DFT results

iron nickel hafnium oxide FeNiHf2O6 [R3] / DFT (PBEsol) / unit cell dimension a 5.305 Å / cell length c 13.77 Å
GeSi2(11-20) surface [P3m1], H-capped slab of thickness 5.8 Å / DFT (PBEsol) / slab thickness between the outermost non-H nuclei 3.895 Å / d_min (non-H atoms only) 2.342 Å
In2AlPSb2 [Cm] / DFT (PBEsol) / lowest q = 0 optical phonon frequency ν_opt (minus sign if imaginary) 46.36 cm^-1
iron antimonide FeSb2, (010) surface slab, thickness ≈ 13 Å, As substituted for the outermost Sb / DFT (PBEsol) / work function 4.63 eV
barium strontium titanium oxide BaSrTi2O6 [Fm-3m] / MS2 / cell volume per atom 12.4 Å³/atom
Ga2CO(11-20) surface [P3m1], slab thickness = 8.3 Å / DFT (PBEsol) (remark: doubtful) / mean density of states in a window of roughly ±0.2 eV centred on EF 0.099 states/eV per atom
α-AuTi3 [Pm-3m], (111) surface, 13.9 Å film / DFT (PBEsol) / γ_surf 2.02 J/m^2
yttrium cadmium sulfide Y2CdS4 [I41/amd], Tl_{Cd} center, substituted fraction x = 1/4 / AM05 (remark: doubtful: it includes the strain energy of another functional's geometry) / ΔE_sub 1.02 eV
lead zirconium hafnium oxide Pb2ZrHfO6 [I4/m] / optB88-vdW / CBM effective mass 0.31 m_e
B1 MgO(001) surface, slab thickness = 4.2 Å / PBE+D3(BJ) / electron affinity 1.96 eV; vs measured: MgO (Fm-3m): electron affinity = 1.2 eV
ilmenite-type NiTiO3(0001) surface, slab thickness = 18.1 Å / HSE03 (remark: not the ground state) / total magnetic moment per atom 0.40 μB per atom
Sc3AlN4 [R-3m], (11-20) surface, 6.2 Å film / rev-vdW-DF2 (remark: doubtful: it includes the strain energy of another functional's geometry) / γ_surf 2.72 J/m^2
Hf2N2ClBr [R3m], neutral Br vacancy, 24-atom cell / PBE+D3(BJ) / mean radial displacement of the defect's first coordination shell (positive outward) 0.003 Å / greatest distance moved by any host atom 0.071 Å
YPO4, (100) surface slab, thickness t ≈ 10 Å / PBE0@PBE / computed minimum vertical band gap 7.748 eV
alpha-GaTe, 2D form, 2 ML / HSE06@PBE / computed band gap 1.95 eV; vs measured: GaTe (C2/m): band gap = 1.67 eV (nanostructure, 4 layers, room-temperature photoluminescence peak)
γ-TaNO(100) surface, slab thickness = 6.2 Å / DFT (PBEsol) / average distance from each atom to its closest neighbor 1.954 Å / slab thickness between the outermost nuclei 4.482 Å / shortest interatomic distance 1.893 Å
ordered Sn0.25Si0.25Ge0.5(11-20) surface [P3m1], H-capped slab of thickness 8.2 Å / DFT (LDA) / valence band maximum below the vacuum level 4.80 eV
chalcopyrite-type CuPN2 / PET-OMAD-S (machine-learned potential) / heat of formation -0.29 eV per atom
tungsten sulfide WS2, neutral v_{W} center in a sheet, supercell size: 36 atoms / HSE06@PBE / electron affinity 5.13 eV
B1 YSb(001) surface, slab thickness = 12.2 Å / revPBE / mean density of states in a window of roughly ±0.2 eV centred on EF 0.137 states/eV per atom
BiScSTe2 [R3m], neutral Te_{Bi} center (site 2 of 2), supercell size: 30 atoms / PBE+D3(BJ) / mean radial displacement of the defect's first coordination shell (positive outward) -0.063 Å / greatest distance moved by any host atom 0.088 Å
scandium indium selenide ScInSe3 [P3m1], 2D form, 1 layer thick / PET-OMat-S+D3(BJ) (machine-learned potential) / heat of formation -1.01 eV per atom
hafnium titanium nitride Hf4Ti3N7 [R-3m], P_{N} center (site 3 of 4), 14.3% P substitution / DFT (r2SCAN) / unit cell dimension a 3.175 Å / cell length c 55.42 Å / average distance from the dopant site to its 6 nearest neighbors 2.543 Å / relative variation of the volume per atom 7.311 %
Ni-Ag-Cu-Sn compound Ni4AgCuSn2 [R-3m], neutral v_{Cu} center, supercell size: 32 atoms / DFT (PBEsol) / mean radial displacement of the defect's first coordination shell (positive outward) 0.020 Å / greatest distance moved by any host atom 0.036 Å